{"formula": "NaBaCd₄As₄", "sg": "P2/m, No. 10", "xc": "r2SCAN", "enthalpy of formation [eV/atom]": -0.55}
{"formula": "K₂AgSbS₃", "sg": "Cm, No. 8", "xc": "HSE06", "enthalpy of formation [eV/atom]": -0.78}
{"formula": "LiCuWSe₄", "sg": "I222, No. 23", "xc": "r²SCAN+D4", "average electron effective mass [m₀]": 1.09}
{"formula": "Hg₃PCl₃", "sg": "P3̄m1, No. 164", "xc": "r²SCAN+rVV10", "volume per atom [Å3/atom]": 26.2}
{"formula": "LuOCl", "sg": "P4/nmm", "xc": "r2SCAN", "high-frequency dielectric constant": 4.12}
{"formula": "rhombohedral KNbO3", "sg": "R3m", "xc": "at 0 K, r²SCAN", "largest clamped electro-optic coefficient [pm/V]": 40.46, "n³r^S in the optimum orientation [pm/V]": 427.4, "maximum clamped n³r/ε (ε along the applied field) [pm/V]": 14.65}
{"formula": "Y₂Ni₂Al", "sg": "Immm, No. 71", "xc": "r2SCAN", "total magnetic moment per atom [μB/atom]": 0.00}
{"formula": "CuZn₂GaS₄", "sg": "Pmn2₁, No. 31", "xc": "r2SCAN", "total magnetic moment per atom [μB/atom]": 0.00}
{"formula": "RbBiTi₂O₆", "sg": "Amm2, No. 38", "xc": "LDA", "volume per atom [Å3/atom]": 12.6}
{"formula": "Cs₂ZrSeCl₄", "sg": "P4mm, No. 99", "xc": "r2SCAN", "volume per atom [Å3/atom]": 36.6}
{"formula": "TiO2", "sg": "C2/m", "xc": "PBEsol", "remark": "without LO-TO splitting", "ω_max(Γ) [1/cm]": 793, "lab value": "TiO2 (rutile, P42/mnm): highest zone-centre phonon 826 cm⁻¹ (Raman)"}
{"formula": "ScOI", "sg": "P4/nmm", "xc": "r²SCAN+rVV10", "hole effective mass averaged in the layer plane [m₀]": 0.40}